We ran mBEEF on cubic Mo₃Cu (No. 223) (remark: doubtful: the average over energy may be far from the value at the Fermi level itself, and can even change the other way) and found that its density of states within about 0.2 eV of the Fermi level is 0.696 states/eV per atom.
We ran DFT-LDA on L12 CrPt₃ (No. 221) and found that its density of states within about 0.2 eV of the Fermi level is 1.136 states/eV per atom, its mean Fermi velocity is 3.282 10⁵ m/s, its spin polarisation near the Fermi level is 58.38 % and its largest spin moment on one atom is 2.549 μB. Experiment gives CrPt3 (Pm-3m) an ordered moment of 2.22 μB (for Cr, 300 K, ordered alloy).
When tetragonal Mg₂PtCu (No. 139) (at the lattice parameters of Mg₂PtPd) is calculated with DFT (PBEsol), the density of states within about 0.2 eV of the Fermi level is 0.344 states/eV per atom, the mean Fermi velocity is 9.323 10⁵ m/s, the Drude plasma energy (mean over directions) is 7.541 eV, the Drude plasma energy (in the basal plane) is 7.430 eV, the Drude plasma energy (along c) is 7.758 eV and the resistivity times mean free path, ρλ (mean over directions) is 8.861 10⁻¹⁶ Ω m².
We ran r2SCAN meta-GGA on trigonal Ca₂YS₃ (No. 164) (under uniaxial strain of -1.5% in the [0001] direction) and found that its density of states within about 0.2 eV of the Fermi level is 0.223 states/eV per atom, its energy relative to the unstrained cell is 1.558 meV/atom and its uniaxial stress, positive in tension is -1.475 GPa.
We ran DFT-LDA on tetragonal Ti₆Si₂C (No. 123) and found that its density of states within about 0.2 eV of the Fermi level is 1.132 states/eV per atom.
We ran HSE06 hybrid DFT on hexagonal NbIrLi (No. 189) (at the lattice parameters of NbIrZn) (remark: doubtful) and found that its density of states within about 0.2 eV of the Fermi level is 0.630 states/eV per atom.
When La4O (Pm-3m) (-2.4% biaxial strain in the (110) plane, other dimensions held) is calculated with DFT (PBEsol), the density of states within about 0.2 eV of the Fermi level is 1.005 states/eV per atom, the energy relative to the unstrained cell is 13.39 meV/atom and the mean in-plane stress, positive in tension is -3.514 GPa.
When trigonal ordered Nb₀.₅Ta₀.₅S₁.₅Te₀.₅ (No. 156) is calculated with MS-B86bl, the density of states within about 0.2 eV of the Fermi level is 0.955 states/eV per atom.
When In (I4/mmm) is calculated with rev-vdW-DF2, the density of states within about 0.2 eV of the Fermi level is 0.434 states/eV per atom, the mean Fermi velocity is 15.19 10⁵ m/s, the Drude plasma energy (mean over directions) is 10.06 eV, the Drude plasma energy (in the basal plane) is 10.11 eV, the Drude plasma energy (along c) is 9.973 eV and the resistivity times mean free path, ρλ (mean over directions) is 7.612 10⁻¹⁶ Ω m². As measured, it has a plasma energy of 10.9 eV (unrestricted Drude plus two-Lorentz fit).
When hexagonal ferrous telluride (No. 194) is calculated with r2SCAN meta-GGA, the density of states within about 0.2 eV of the Fermi level is 0.877 states/eV per atom, the mean Fermi velocity is 3.274 10⁵ m/s, the spin polarisation near the Fermi level is -41.70 % and the largest spin moment on one atom is 2.835 μB. In the lab, FeTe (P4/nmm) shows an ordered moment of 2 μB (for Fe, approximate, slightly off-stoichiometric).
We ran HSE06 hybrid DFT on tetragonal ordered Ti₀.₅Zr₀.₅MoSi (No. 107) and found that its density of states within about 0.2 eV of the Fermi level is 0.391 states/eV per atom.
We ran AM05 on LaCu2Ga3 (P6/mmm) (+1.6% biaxial strain in the (10-10) plane) and found that its density of states within about 0.2 eV of the Fermi level is 0.292 states/eV per atom, its energy relative to the unstrained cell is 5.059 meV/atom and its mean in-plane stress, positive in tension is 2.915 GPa.